Simulation summary

Experiment gives Au (Fm-3m) a volume of 16.88 Å³/atom (293 K, diffraction). We ran DFT (r2SCAN) on gold and found that its volume is 17.6 Å³/atom.

We ran PET-OMat-S (machine-learned potential) on Co5Ag6Al (P3m1, No. 156) and found that its shear modulus (Hill average) is 34.74 GPa, its Young's modulus (Hill average) is 94.72 GPa, its elastic constant C11 is 174.2 GPa, its elastic constant C12 is 104.1 GPa, its elastic constant C13 is 76.20 GPa and its elastic constant C33 is 178.6 GPa.

When Ir2Cu (I4/mcm, No. 140) (+2% biaxial strain parallel to (001), zero out-of-plane strain) is calculated with DFT (PBE), the density of states within about 0.2 eV of the Fermi level is 1.326 states/eV per atom.

We ran DFT (PBEsol) on TiTaAl2 (Pmmm, No. 47) and found that its volume is 16.0 Å³/atom.

When TaWCSi (C2/m) (-1.2% biaxial strain in the (001) plane) is calculated with DFT (PBEsol), the density of states within about 0.2 eV of the Fermi level is 0.390 states/eV per atom, the energy relative to the unstrained cell is 6.169 meV/atom and the mean in-plane stress, positive in tension is -6.454 GPa.

When Sb2SSeTe (R3m, No. 160) is calculated with PET-MAD-S 1.6+D3(BJ) (machine-learned potential), the elastic constant C44 is 22.40 GPa and the Poisson's ratio (Hill average) is 0.269.

As measured, Li (Fm-3m) has a volume of 21.35 Å³/atom (diffraction). When face-centered cubic metallic lithium is calculated with BLYP (remark: doubtful: the k-mesh, or the interpolation on it, may be too coarse), the volume is 19.5 Å³/atom.

When Al4AsPS3 (P-6m2, No. 187) is calculated with MACE-MPA-0 (machine-learned potential), the energy of formation is -0.40 eV/atom.

As measured, unstrained PdHg (P4/mmm) has a = 3.021, c = 3.707 Å (diffraction). As measured, unstrained PdHg (potarite, tetragonal, P4/mmm) has a density of 15.09 g/cm³ (from X-ray cell). When L10 PdHg (under biaxial strain of +4.5% in the (001) plane) is calculated with DFT (PBE), the lattice constant a is 3.223 Å, the lattice constant c is 3.514 Å, the density is 13.97 g/cm³, the mean distance to the nearest neighbour is 2.877 Å, the shortest distance from Pd to its first shell of neighbours is 2.877 Å and the longest distance from Pd to its first shell of neighbours is 3.223 Å.

We ran PW91 on elemental cadmium (R-3m, No. 166) (remark: doubtful) and found that its mean Fermi velocity is 13.86 10⁵ m/s.

When Zr6BiSb (P-6m2, No. 187) is calculated with SevenNet-l3i5 (machine-learned potential), the lowest optical phonon at the zone centre (negative if imaginary) is 27.82 cm⁻¹.

We ran HSE06@PBE on MgPb2TeO6 (Fm-3m, No. 225) (under biaxial strain of +1% in the (001) plane) and found that its calculated smallest direct gap is 3.844 eV.

When tantalum(III) nitride (P63/mmc, No. 194) (under biaxial strain of -3% in the (0001) plane) is calculated with DFT (PBEsol), the density of states within about 0.2 eV of the Fermi level is 0.195 states/eV per atom, the mean Fermi velocity is 5.770 10⁵ m/s, the energy relative to the unstrained cell is 51.12 meV/atom and the mean in-plane stress, positive in tension is -27.14 GPa.

We ran DFT (PBEsol) on CoPd3GeSi3 (Pm, No. 6) and found that its lattice constant a is 5.499 Å, its lattice constant b is 3.364 Å, its lattice constant c is 6.077 Å, its density is 7.904 g/cm³, its mean distance to the nearest neighbour is 2.369 Å and its β of the conventional cell is 90.13 °.

Measurements on In0.5Ga1.5O3 (alloy, monoclinic beta-Ga2O3 type (dominant), C2/m) find a band gap of 4.55 eV (film). When InGa3O6 (Cm) (-1% biaxial strain in the (010) plane) is calculated with DFT (LDA), the calculated smallest direct gap is 1.564 eV.

When NiIrCu (I4mm, No. 107) (at 3 GPa) is calculated with DFT (PBEsol), the volume is 11.9 Å³/atom.